First-principles data

formula	symmetry	system	method	remark	result	measured
PtNiSi	F-43m	pressurized to 5 GPa	AM05	-	density of states within about 0.2 eV of the Fermi energy 0.582 states/eV per atom; avg. Fermi velocity v_F 6.886 10⁵ m/s	-
RuCoSi4	P4/mmm	-	DFT (PBEsol)	-	density of states within about 0.2 eV of the Fermi energy 0.419 states/eV per atom	-
CoCuSn8	C222	-	vdW-DF-cx	-	density of states within about 0.2 eV of the Fermi energy 0.512 states/eV per atom	-
AlTaW2Mo4	R-3m	-	DFT (PBE)	-	density of states within about 0.2 eV of the Fermi energy 0.703 states/eV per atom	-
Bi2AuAlSe5	P3m1	on the lattice of Y2AuAlSe5	rev-vdW-DF2	doubtful	density of states within about 0.2 eV of the Fermi energy 0.158 states/eV per atom	-
V6OsGe	Pm-3	-1.5% uniaxial strain along [110]	revPBE	-	density of states within about 0.2 eV of the Fermi energy 0.848 states/eV per atom	-
ordered CuSe0.5Te0.5	P-6m2	-	optB88-vdW	-	density of states within about 0.2 eV of the Fermi energy 0.577 states/eV per atom; avg. Fermi velocity v_F 6.253 10⁵ m/s	-
Sr2TaSnO6	P4/mmm	-	DFT (r2SCAN)	doubtful	density of states within about 0.2 eV of the Fermi energy 0.119 states/eV per atom	-
Ba2FeNbO6	P4/mmm	under biaxial strain of -3% in the (001) plane	DFT (PBE)	not the ground state	density of states within about 0.2 eV of the Fermi energy 0.218 states/eV per atom; spin polarization near E_F -52.60 %; highest spin moment of any atom 3.408 μB; ΔE vs. the undeformed cell 24.60 meV per atom; average in-plane stress (tensile positive) -9.552 GPa	-
TiCo	Pm-3m	-	WC	-	density of states within about 0.2 eV of the Fermi energy 1.099 states/eV per atom; avg. Fermi velocity v_F 3.287 10⁵ m/s; spin polarization near E_F 10.31 %; highest spin moment of any atom 0.699 μB	-
CaCo2Ge2	I4/mmm	-	MS2	-	density of states within about 0.2 eV of the Fermi energy 0.327 states/eV per atom	-
Sn3Bi2	Pn-3m	under uniaxial strain of +4.5% in the [111] direction, other dimensions fixed	DFT (PBEsol)	doubtful: the k-mesh, or the interpolation on it, may be too coarse	density of states within about 0.2 eV of the Fermi energy 0.389 states/eV per atom	-
Cu2NI	P-4m2	-	r²SCAN+rVV10	-	density of states within about 0.2 eV of the Fermi energy 0.667 states/eV per atom; avg. Fermi velocity v_F 3.127 10⁵ m/s	-
Mo5As4	I4/m	-	SCAN	-	density of states within about 0.2 eV of the Fermi energy 0.422 states/eV per atom	-
ZrHfGeN	R3m	-3% uniaxial strain along [0001]	DFT (PBEsol)	-	density of states within about 0.2 eV of the Fermi energy 0.472 states/eV per atom; avg. Fermi velocity v_F 5.501 10⁵ m/s; axial stress under uniaxial loading (tensile positive) -4.397 GPa	-
HfZr2TiSi4	Pm	+2% biaxial strain in the (001) plane	vdW-DF2	-	density of states within about 0.2 eV of the Fermi energy 0.301 states/eV per atom; ΔE vs. the undeformed cell 9.694 meV per atom; average in-plane stress (tensile positive) 4.225 GPa	-
SrPbO3	Pm-3m	-	DFT (r2SCAN)	doubtful	density of states within about 0.2 eV of the Fermi energy 0.060 states/eV per atom	-
WNb	Cmmm	in the unit cell of WMo	DFT (r2SCAN)	-	density of states within about 0.2 eV of the Fermi energy 0.528 states/eV per atom; avg. Fermi velocity v_F 8.523 10⁵ m/s	-
Ti4HgPbC2	P-6m2	+1% biaxial (11-20) strain at constant perpendicular cell length	DFT (PBEsol)	-	density of states within about 0.2 eV of the Fermi energy 0.420 states/eV per atom; ΔE vs. the undeformed cell 3.018 meV per atom; average in-plane stress (tensile positive) 3.173 GPa	-
AuGa3	Pm-3n	-	vdW-DF-cx	doubtful	density of states within about 0.2 eV of the Fermi energy 0.434 states/eV per atom	-
SiC	Cm	-	rSCAN	-	density of states within about 0.2 eV of the Fermi energy 0.201 states/eV per atom	-
Ag3In	P-6m2	-	DFT (PBEsol)	-	density of states within about 0.2 eV of the Fermi energy 0.242 states/eV per atom; avg. Fermi velocity v_F 11.44 10⁵ m/s; G_H 27.85 GPa; VRH Young's modulus 76.23 GPa; elastic modulus C11 124.6 GPa; elastic modulus C12 85.04 GPa	Ag3In (alloy, P63/mmc): Young's modulus = 82.3 GPa (303 K, nanoindentation)
BTaSi2	R3m	at 8 GPa	DFT (PBEsol)	-	density of states within about 0.2 eV of the Fermi energy 0.372 states/eV per atom; avg. Fermi velocity v_F 5.882 10⁵ m/s	-
HfVTiN3	P3m1	on the lattice of HfZrTiN3	SCAN	-	density of states within about 0.2 eV of the Fermi energy 0.539 states/eV per atom	-